Calculated properties

At the PBE level, MnNbSn2 (P2_1, No. 4) shows an electronic DOS in a window of about ±0.2 eV centered on the Fermi energy of 0.689 states/eV per atom, a degree of spin polarisation around EF of -3.14 % and a largest local spin magnetic moment μ_spin of 3.022 Bohr magnetons. According to PET-OMAD-S (machine-learned potential), GeSb2Se4 (I-4m2, No. 119) (at 3 GPa) has a V/N of 24 Å^3/atom. At the LDA level, Na4Cr4PAs3 (Pmm2, No. 25) shows an electronic DOS in a window of about ±0.4 eV centered on the Fermi energy of 0.527 states/eV per atom, a degree of spin polarisation around EF of -15.86 % and a largest local spin magnetic moment μ_spin of 2.303 Bohr magnetons. According to PBEsol0, InAlP2 (P-4m2, No. 115) (-0.5% biaxial strain in the (001) plane) has a theoretical band gap of 2.8 eV. Experiment gives Al0.5In0.5P (alloy, F-43m) a smallest direct gap of 2.69 eV (film, 5 K). According to PBEsol, cubic zinc telluride (+1% biaxial strain in the (110) plane) has a lowest zone-centre optic mode frequency (negative when imaginary) of 175.4 1/cm. At the MACE-MPA-0 (machine-learned potential) level, MnFe2Co4Ni5 (Pmmm) (at 12 GPa) shows a V/N of 11 Å^3/atom. At the r²SCAN level, Hf2SnSiO8 (I-4m2) shows a CBM effective mass of 0.58 mₑ. At the HSE06@PBE level, a two-dimensional (2D) nanosheet of lithium bromide (LiBr) shows an electron affinity of 1.7 eV.